DFT (PBEsol) gives tetragonal LaYV$_2$O$_8$ [I-4] (-3% biaxial strain in (100), no Poisson relaxation) a computed smallest direct gap of 2.887 eV.
r²SCAN+rVV10 predicts that trigonal BaTiV$_2$O$_8$ [P-3m1] has a computed smallest direct gap of 2.676 eV.
hybrid DFT (HSE06) predicts that monoclinic Sn$_5$S$_3$Te$_2$ [C2/m] (constrained to the Pb$_5$S$_3$Te$_2$ lattice) has a computed smallest direct gap of 0.383 eV.
DD-r²SCANH gives hexagonal Ga$_2$TeS [P6$_3$mc] (external pressure of 4 GPa) a computed smallest direct gap of 1.536 eV.
DFT-LDA predicts that 2H-AlN (-2.25% biaxial strain in (11-20), no Poisson relaxation) has a computed smallest direct gap of 4.743 eV. As measured, unstrained AlN (wurtzite, P63mc) has a band gap of 6.23 eV (direct).
HSE06+D3(BJ) gives triclinic Hf$_3$STe$_3$Se$_2$ [P1] (remark: doubtful) a computed smallest direct gap of 1.454 eV.
DFT (r2SCAN) predicts that Rb3KI4 [Cmmm] (-3% biaxial strain in the (001) plane) has a computed smallest direct gap of 4.484 eV.
hybrid DFT (HSE06) predicts that Rb2TlPO4 [Imm2] (on the lattice of K2TlPO4) has a computed smallest direct gap of 5.359 eV.
DFT-LDA gives tetragonal Zn$_2$SSe [I-42d] a computed smallest direct gap of 1.419 eV.
hybrid DFT (HSE06) predicts that tetragonal Bi$_2$O$_2$Se [I4/mmm] has a computed smallest direct gap of 2.250 eV.
DFT (PBEsol) gives rhombohedral BeCd$_3$Te$_4$ [R3m] a computed smallest direct gap of 0.963 eV.
HISS predicts that monoclinic LuScAu$_2$O$_6$ [P2/m] ((100)-plane biaxial strain: +4.5%) has a computed smallest direct gap of 2.350 eV, an energy relative to the unstrained cell of 61.96 meV/atom and a mean in-plane stress, positive in tension of 15.56 GPa.
DFT (r2SCAN) gives triclinic MgBeSn$_2$P$_2$As$_2$ [P1] ((001)-plane biaxial strain: +2%) a computed smallest direct gap of 1.046 eV.
hybrid DFT (HSE06) predicts that CsAlS2 [C2/c] (+0.8% uniaxial strain along [010]) has a computed smallest direct gap of 4.426 eV.
DD-r²SCANH gives tetragonal Sr$_3$BeN$_2$O [P4/mmm] (constrained to the Ca$_3$BeN$_2$O lattice) a computed smallest direct gap of 2.728 eV.
hybrid DFT (HSE06) predicts that trigonal Cd$_3$Be$_3$Se$_5$Te [P3m1] has a computed smallest direct gap of 1.965 eV.
hybrid DFT (HSE06) predicts that tetragonal Cs$_2$KRbSe$_2$ [P-4m2] has a computed smallest direct gap of 2.646 eV.
DFT (r2SCAN) gives monoclinic Sr$_2$GaTaO$_6$ [C2/m] a computed smallest direct gap of 4.551 eV.
HSE06+D3(BJ) predicts that ordered Sb₂S₀.₅Se₀.₅Te₂ [Pm, No. 6] has a computed smallest direct gap of 0.771 eV.
DFT (PBEsol) gives tetragonal CdZn$_2$S$_3$ [I-4m2] ((001)-plane biaxial strain: +2.25%) a computed smallest direct gap of 1.548 eV.
r²SCAN0 gives monoclinic Sb$_2$Te$_2$Se [P2$_1$/m] a computed smallest direct gap of 1.317 eV. As measured, Sb2Te2Se (alloy, R-3m) has a band gap of 0.24 eV (300 K, infrared transmission).
GW (G₀W₀@r²SCAN) gives BeHg2ZnTe4 [R3m] (+2.4% biaxial strain in the (10-10) plane, other dimensions held) a computed smallest direct gap of 0.552 eV.
DFT-LDA predicts that tetragonal Na$_2$HgSiS$_4$ [I-42m] (uniaxial strain ∥ [110]: -3%) has a computed smallest direct gap of 1.805 eV.
hybrid DFT (HSE06) predicts that half-Heusler HfRhAs has a computed smallest direct gap of 1.048 eV.